{"formula": "6H-ZnS", "case": "-4.5% [0001] uniaxial strain, lateral dimensions fixed", "xc": "PBE", "εs": 8.8, "observed": "unstrained ZnS (phase not stated): static permittivity 8.3 (300 K)"}
{"formula": "lithium chromium germanide Li3CrGe2", "sg": "C2/c", "xc": "PBE", "atomic volume [A^3/atom]": 15.2}
{"formula": "C1 Hf4 P4", "sg": "I4/mmm", "case": "biaxial ε∥ = -2.4%, (001) plane", "xc": "PBEsol", "lattice parameter a [Å]": 4.445, "lattice parameter c [Å]": 20.84, "density [g cm⁻³]": 6.855, "average nearest-neighbour interatomic distance [Å]": 2.407, "shortest Hf nearest-neighbour distance [Å]": 2.223, "maximum first-shell bond length around hafnium [Å]": 2.521}
{"formula": "gallium aluminum oxide Ga3AlO6", "sg": "Cm", "case": "under uniaxial strain of -1% in the [010] direction", "xc": "LDA", "orientationally averaged effective hole mass (harmonic average) [m_0]": 3.663}
{"formula": "thallium manganese titanium fluoride TlMnTiF7", "sg": "Cmcm", "xc": "r2SCAN", "total magnetic moment per atom [Bohr magnetons per atom]": 0.50}
{"formula": "indium gallium telluride In5Ga3Te8", "sg": "C2", "case": "shear strain of +2.25% between the [100] and [010] directions", "xc": "r2SCAN", "E_strain [meV/atom]": 0.763, "shear stress [GPa]": 0.344}
{"formula": "Sc2Ta2GaAs", "sg": "F222", "case": "-0.8% biaxial strain in the (010) plane", "xc": "PBE", "lattice parameter a [Å]": 5.239, "unit-cell edge length b [Å]": 8.965, "lattice parameter c [Å]": 9.239, "density [g cm⁻³]": 9.129, "average nearest-neighbour interatomic distance [Å]": 2.717, "shortest As nearest-neighbour distance [Å]": 2.620}
{"formula": "rutile-type FeF2", "xc": "SevenNet-l3i5 (machine-learned potential)", "atomic volume [A^3/atom]": 12.8, "observed": "volume 12.17 Å³/atom (diffraction)"}
{"formula": "scandium yttrium aluminum oxide ScYAl2O6", "sg": "P4/mmm", "case": "at 20 GPa", "xc": "PBEsol", "calculated band gap [eV]": 1.90}
{"formula": "Si4GeC3", "sg": "P-43m", "case": "+0.5% uniaxial strain along [111]", "xc": "PBE", "remark": "doubtful", "density of states N(E) averaged over approximately EF ± 0.2 eV [states/eV per atom]": 0.114}
{"formula": "titanium iridium silicide Ti3IrSi4", "sg": "Pm", "xc": "LDA", "atomic volume [A^3/atom]": 13.9}
{"formula": "Ca2PbSnO6", "sg": "P4/mmm", "xc": "PBE", "density of states N(E) averaged over approximately EF ± 0.2 eV [states/eV per atom]": 0.044}
{"formula": "Ga3AlP4", "sg": "Amm2", "case": "-1% biaxial strain in the (001) plane", "xc": "PBE", "calculated band gap [eV]": 1.50}
{"formula": "Al2 As2 In3 Sb3", "sg": "R3m", "case": "biaxial ε∥ = +2%, (0001) plane", "xc": "PBE", "atomic volume [A^3/atom]": 32.0}
{"formula": "As3 Ga1 In3 N1", "sg": "Pmm2", "xc": "PET-OMAD-S (machine-learned potential)", "atomic volume [A^3/atom]": 23.2}
{"formula": "Mo1 S3 Se1 W1", "sg": "Cm", "xc": "r2SCAN+D3(BJ)", "calculated direct band gap [eV]": 1.618}
{"formula": "Br1 Cl1 Cs2", "sg": "P4/mmm", "case": "biaxial ε∥ = +3%, (001) plane", "xc": "HSE06", "calculated band gap [eV]": 5.76}
{"formula": "magnesium zinc oxide MgZnO2", "sg": "P3m1", "case": "biaxial ε∥ = +1%, (0001) plane", "xc": "LAK", "atomic volume [A^3/atom]": 12.2}
{"formula": "tin titanium carbide SnTiC2", "sg": "R-3m", "case": "at 1.5 GPa", "xc": "PBEsol", "lattice parameter a [Å]": 3.207, "lattice parameter c [Å]": 15.51, "density [g cm⁻³]": 6.873, "average nearest-neighbour interatomic distance [Å]": 2.233, "shortest C nearest-neighbour distance [Å]": 2.206, "maximum first-shell bond length around carbon [Å]": 2.313}
{"formula": "K3NaW2O6", "sg": "P-3", "xc": "SevenNet-0 (machine-learned potential)", "atomic volume [A^3/atom]": 21.1}
{"formula": "Cs2AuBiBr6", "sg": "P4/mmm", "case": "at 2 GPa", "xc": "WC", "atomic volume [A^3/atom]": 34.0}
{"formula": "TiS", "sg": "P63/mmc", "case": "+1.5% uniaxial strain along [11-20]", "xc": "LAK", "density of states N(E) averaged over approximately EF ± 0.2 eV [states/eV per atom]": 0.630, "E_strain [meV/atom]": 1.181, "uniaxial stress σ (positive in tension) [GPa]": 1.971}
{"formula": "lithium nickel gallium chloride LiNiGaCl6", "sg": "P-31c", "xc": "MACE-MPA-0 (machine-learned potential)", "remark": "not the ground state", "B0 [GPa]": 43}
{"formula": "Pd3Ag3Sn2 intermetallic", "sg": "Pmm2", "xc": "PBEsol", "B0 [GPa]": 137}
{"formula": "gallium aluminum phosphide Ga2AlP3", "sg": "P3m1", "case": "under uniaxial strain of +2.4% in the [1-100] direction", "xc": "r2SCAN", "calculated direct band gap [eV]": 2.139}
{"formula": "hafnium zirconium selenide HfZrSe4", "sg": "C2/m", "case": "under uniaxial strain of -3% in the [100] direction", "xc": "PBE+D3(BJ)", "lattice parameter a [Å]": 13.31, "unit-cell edge length b [Å]": 3.747, "lattice parameter c [Å]": 6.428, "density [g cm⁻³]": 6.789, "average nearest-neighbour interatomic distance [Å]": 2.666, "shortest Se nearest-neighbour distance [Å]": 2.661}
{"formula": "HfNbTi2O8", "sg": "Cmmm", "xc": "optB88-vdW", "total magnetic moment per atom [Bohr magnetons per atom]": 0.07}
{"formula": "bismuth aluminum gallium oxide Bi2AlGaO6", "sg": "R3", "xc": "PBEsol", "electron band mass [m_0]": 0.50}
{"formula": "GaPO4", "sg": "I-4", "case": "+3.6% uniaxial strain along [110]", "xc": "LDA", "remark": "doubtful", "orientationally averaged effective hole mass (harmonic average) [m_0]": 4.111}
{"formula": "indium gallium aluminum phosphide InGaAlP3", "sg": "Cc", "xc": "GFN1-xTB (tight binding)", "B0 [GPa]": 72}
{"formula": "As1 N1 Sn1 Zn1", "sg": "R3m", "xc": "PET-OMAD-S (machine-learned potential)", "second-order elastic constant C11 [GPa]": 96.95, "second-order elastic constant C12 [GPa]": 96.48, "second-order elastic constant C13 [GPa]": 64.48, "second-order elastic constant C33 [GPa]": 132.6, "second-order elastic constant C44 [GPa]": 27.34}
{"formula": "hafnium zirconium oxide HfZr4O10", "sg": "I4/m", "case": "+1.5% (001) biaxial strain, out-of-plane dimension fixed", "xc": "LDA", "remark": "doubtful: the result may have an error that comes from the set-up or the analysis", "electron band mass [m_0]": 0.79}